{"formula": "Nb2TaPO10", "sg": "P-4", "xc": "PBEsol", "V/N [Å3/atom]": 12.6}
{"formula": "MoWN2", "sg": "Pmma", "case": "under biaxial strain of +2.4% in the (010) plane", "xc": "PBE", "longest Mo–neighbour distance in the first coordination sphere [Å]": 2.239, "strain component in the direction normal to (010) [%]": -1.613}
{"formula": "marcasite-type RuSb2", "xc": "rVV10", "remark": "doubtful: it includes the strain energy of another functional's geometry", "formation energy [eV/atom]": -0.14, "observed": "formation enthalpy -50.4 kJ/mol (give or take 0.016, by direct synthesis calorimetry)"}
{"formula": "TaWSe2Te2", "sg": "P3m1", "xc": "LDA+SOC", "remark": "doubtful: it includes the strain energy of another functional's geometry", "formation energy [eV/atom]": -0.42}
{"formula": "InKPI", "sg": "R3m", "xc": "PET-OMat-S (machine-learned potential)", "minimum optical phonon frequency ω_min at the Γ point (imaginary modes negative) [cm⁻¹]": 16.79}
{"formula": "Ga3ScO6", "sg": "R3", "xc": "MACE-MPA-0 (machine-learned potential)", "formation energy [eV/atom]": -2.38}
{"formula": "HfTiCN", "sg": "P4/mmm", "xc": "PBE", "density of electronic states g(E) within roughly 0.2 eV on either side of the Fermi level [states/eV per atom]": 0.281, "⟨vF⟩ [10⁵ m/s]": 6.895, "G_VRH [GPa]": 190.1, "VRH-averaged elastic modulus E [GPa]": 457.8, "c11 [GPa]": 529.1, "c12 [GPa]": 160.2}
{"formula": "sudburyite (PdSb)", "sg": "P63/mmc", "case": "P63/mmc before relaxation", "xc": "LAK", "V/N [Å3/atom]": 22.2, "observed": "volume 20.10 Å³/atom (diffraction)"}
{"formula": "Sn2Si3Ge5", "sg": "R3m", "case": "shear strain of +4.5% between the [010] and [001] directions", "xc": "SevenNet-l3i5 (machine-learned potential)", "strain energy [meV atom⁻¹]": 4.064, "shear stress σs [GPa]": 1.171}
{"formula": "fcc Au", "xc": "LDA", "V/N [Å3/atom]": 16.7, "observed": "volume 16.96 Å³/atom (diffraction)"}
{"formula": "Mo2S3Se", "sg": "P3m1", "xc": "PBE+D3(BJ)", "V/N [Å3/atom]": 17.8}
{"formula": "GaInNSb", "sg": "P3m1", "xc": "PET-OMAD-S (machine-learned potential)", "minimum optical phonon frequency ω_min at the Γ point (imaginary modes negative) [cm⁻¹]": 52.22}
{"formula": "AlSc4N5", "sg": "I4/mmm", "case": "at p = 7.5 GPa", "xc": "PBEsol", "computed E_gap [eV]": 0.00}
{"formula": "Pb3C2Ge", "sg": "Imm2", "xc": "PBEsol", "calculated density [g/cm3]": 8.993, "nearest-neighbor distance averaged over all atoms [Å]": 2.369, "cell parameter a [Å]": 3.854, "lattice parameter b [Å]": 11.96, "lattice parameter c [Å]": 5.753, "first-shell ⟨d⟩ at the Pb site [Å]": 2.320}
{"formula": "ilmenite FeTiO3", "case": "under biaxial strain of -1.2% in the (0001) plane", "xc": "PBE", "total magnetic moment per atom [μB/atom]": 0.80}
{"formula": "Al2YLaO6", "sg": "R32", "case": "under uniaxial strain of +1.2% in the [11-20] direction", "xc": "PBEsol", "V/N [Å3/atom]": 10.5}
{"formula": "TaW7", "sg": "C2/m", "xc": "PBEsol", "V/N [Å3/atom]": 15.9}
{"formula": "PtF2", "sg": "P42/mnm", "xc": "PBE", "remark": "doubtful: it relaxed to a cell whose proportions differ from the given one's by over 8%", "density of electronic states g(E) within roughly 0.2 eV on either side of the Fermi level [states/eV per atom]": 0.768}
{"formula": "TiNbSrBaO6", "sg": "P4mm", "case": "under biaxial strain of -1.2% in the (001) plane", "xc": "revPBE", "density of electronic states g(E) within roughly 0.2 eV on either side of the Fermi level [states/eV per atom]": 0.192}
{"formula": "FeCo3", "sg": "Pm-3m", "xc": "PBE", "total magnetic moment per atom [μB/atom]": 1.87}
{"formula": "Hg2B2O5", "sg": "P-1", "xc": "PBEsol", "remark": "doubtful", "hole conductivity effective mass (directional harmonic mean) [mₑ]": 3.360}
{"formula": "InPt2Eu2", "sg": "C2/c", "xc": "PBE+U", "highest spin moment of any atom [μB]": 6.740}
{"formula": "CuPd3", "sg": "Cmmm", "xc": "PBE", "V/N [Å3/atom]": 14.6}
{"formula": "AlCrNbC", "sg": "P-6m2", "case": "under biaxial strain of +0.8% in the (11-20) plane", "xc": "r2SCAN", "density of electronic states g(E) within roughly 0.2 eV on either side of the Fermi level [states/eV per atom]": 0.618, "strain energy [meV atom⁻¹]": 1.888, "average in-plane stress (σxx + σyy)/2 (tensile > 0) [GPa]": 3.038}
{"formula": "MnFe2", "sg": "Fmmm", "case": "+4.5% shear strain between [001] and [100]", "xc": "SevenNet-0 (machine-learned potential)", "remark": "doubtful: it relaxed to a cell whose proportions differ from the given one's by over 8%", "strain energy [meV atom⁻¹]": 7.853, "shear stress σs [GPa]": 5.162}
{"formula": "K8LiAlP4", "sg": "C2/m", "xc": "SevenNet-l3i5 (machine-learned potential)", "V/N [Å3/atom]": 37.1}
{"formula": "TaYBa2S6", "sg": "Fm-3m", "case": "at p = 4 GPa", "xc": "MACE-MPA-0 (machine-learned potential)", "G_VRH [GPa]": 31.49, "VRH-averaged elastic modulus E [GPa]": 82.73, "c11 [GPa]": 151.1, "c12 [GPa]": 35.39, "c44 [GPa]": 20.44}
{"formula": "AlB7N8", "sg": "Imm2", "xc": "r2SCAN+rVV10", "computed E_gap [eV]": 3.38}
{"formula": "zinc-blende CdSe", "sg": "F-43m", "xc": "PBE", "energy relative to wurtzite [meV atom⁻¹]": -1.32}
{"formula": "BaCaTi2O6", "sg": "P4mm", "case": "+1.5% biaxial strain in the (001) plane", "xc": "PBE", "strain component in the direction normal to (001) [%]": -5.079}
{"formula": "InSc4N5", "sg": "R-3m", "xc": "PET-OMat-S (machine-learned potential)", "V/N [Å3/atom]": 11.8}
{"formula": "CaLi4B2O6", "sg": "Pnnm", "xc": "HSE06@PBE", "computed E_gap [eV]": 6.51}